First-principles data

PET-OMat-S (machine-learned potential) run on InAlN2 (space group P3m1), at 1.5 GPa (remark: without LO-TO splitting) finished: highest-frequency Γ mode without LO–TO splitting = 704 cm⁻¹
MACE-MPA-0 (machine-learned potential) run on Hg3ZnS2Se2 (space group P3m1) (remark: without LO-TO splitting) finished: highest-frequency Γ mode without LO–TO splitting = 260 cm⁻¹
PBEsol run on orthorhombic RbKS3 (rubidium potassium sulfide) (space group Cmc2_1, no. 36), -3% uniaxial strain parallel to [001] (remark: without LO-TO splitting) finished: highest-frequency Γ mode without LO–TO splitting = 454 cm⁻¹
GFN1-xTB (tight binding) run on hexagonal gallium(III) phosphide (GaP) (space group P6_3/mmc, no. 194) (remark: doubtful: it relaxed to a cell whose proportions differ from the given one's by over 8%; without LO-TO splitting) finished: highest-frequency Γ mode without LO–TO splitting = 387 cm⁻¹; vs lab value: GaP (F-43m): highest zone-centre phonon 364.8 cm⁻¹ (far-infrared ellipsometry)
PET-OMat-S (machine-learned potential) run on Hf2WMoO8 (space group Cmmm) (remark: without LO-TO splitting) finished: highest-frequency Γ mode without LO–TO splitting = 782 cm⁻¹
MACE-MPA-0+D3(BJ) (machine-learned potential) run on rhombohedral ordered Sn0.5Ge0.5P (space group R3m, no. 160) (remark: without LO-TO splitting) finished: highest-frequency Γ mode without LO–TO splitting = 380 cm⁻¹
MACE-MPA-0+D3(BJ) (machine-learned potential) run on rhombohedral InAlO3 (indium aluminum oxide) (space group R-3, no. 148) (remark: without LO-TO splitting) finished: highest-frequency Γ mode without LO–TO splitting = 672 cm⁻¹
RPBE run on B2 nickel monoaluminide (remark: without LO-TO splitting) finished: highest-frequency Γ mode without LO–TO splitting = 283 cm⁻¹
MACE-MPA-0 (machine-learned potential) run on rhombohedral ordered Si0.5Sn0.5 (space group R-3m, no. 166) (remark: without LO-TO splitting) finished: highest-frequency Γ mode without LO–TO splitting = 355 cm⁻¹
r2SCAN run on trigonal GaIn5N5Sb (space group P3m1, no. 156) (remark: without LO-TO splitting) finished: highest-frequency Γ mode without LO–TO splitting = 683 cm⁻¹
r2SCAN run on Zn2SSe (space group Pmn21) (remark: without LO-TO splitting) finished: highest-frequency Γ mode without LO–TO splitting = 319 cm⁻¹
MACE-MPA-0 (machine-learned potential) run on orthorhombic O2S2SnTi (space group Cmmm, no. 65) (remark: without LO-TO splitting) finished: highest-frequency Γ mode without LO–TO splitting = 592 cm⁻¹
r²SCAN+rVV10 run on HfZrS2Se2 (space group Pm), +2.4% uniaxial strain along [010] (remark: without LO-TO splitting) finished: highest-frequency Γ mode without LO–TO splitting = 303 cm⁻¹
PET-OMat-S (machine-learned potential) run on Sc2ZnPb (space group P4/mmm) (remark: without LO-TO splitting) finished: highest-frequency Γ mode without LO–TO splitting = 214 cm⁻¹
SevenNet-l3i5 (machine-learned potential) run on orthorhombic CaZnH4 (calcium zinc hydride) (space group Cmmm, no. 65) (remark: doubtful: it relaxed to a cell whose proportions differ from the given one's by over 8%; without LO-TO splitting) finished: highest-frequency Γ mode without LO–TO splitting = 1608 cm⁻¹
r2SCAN run on AlB2-type TiB2 (space group P6/mmm) (remark: without LO-TO splitting) finished: highest-frequency Γ mode without LO–TO splitting = 892 cm⁻¹
PET-OMat-S (machine-learned potential) run on cubic BaSrV2O6 (barium strontium vanadium oxide) (space group Fm-3m, no. 225) (remark: without LO-TO splitting) finished: highest-frequency Γ mode without LO–TO splitting = 712 cm⁻¹
PBE run on hexagonal lanthanum(III) chloride (remark: without LO-TO splitting) finished: highest-frequency Γ mode without LO–TO splitting = 240 cm⁻¹; vs lab value: highest zone-centre phonon 217 cm⁻¹ (Raman scattering)
MACE-MPA-0 (machine-learned potential) run on trigonal CNb3P2 (space group P-3m1, no. 164) (remark: without LO-TO splitting) finished: highest-frequency Γ mode without LO–TO splitting = 489 cm⁻¹
SevenNet-l3i5 (machine-learned potential) run on monoclinic Ge6HfSi5 (space group C2, no. 5) (remark: without LO-TO splitting) finished: highest-frequency Γ mode without LO–TO splitting = 361 cm⁻¹
MACE-MPA-0 (machine-learned potential) run on orthorhombic AsC3Hf3Zr (space group Pmmm, no. 47) (remark: without LO-TO splitting) finished: highest-frequency Γ mode without LO–TO splitting = 564 cm⁻¹
PBE run on trigonal ordered Ga0.625In0.375N (space group P3m1, no. 156) (remark: without LO-TO splitting) finished: highest-frequency Γ mode without LO–TO splitting = 681 cm⁻¹
PBEsol run on MoSi2-type Ni2Ta, 5 GPa (remark: doubtful: differences from other cells or methods may come from unequal k-meshes, smearings or other settings; without LO-TO splitting) finished: highest-frequency Γ mode without LO–TO splitting = 263 cm⁻¹
SevenNet-0 (machine-learned potential) run on orthorhombic NbOS (space group Cmmm, no. 65) (remark: without LO-TO splitting) finished: highest-frequency Γ mode without LO–TO splitting = 496 cm⁻¹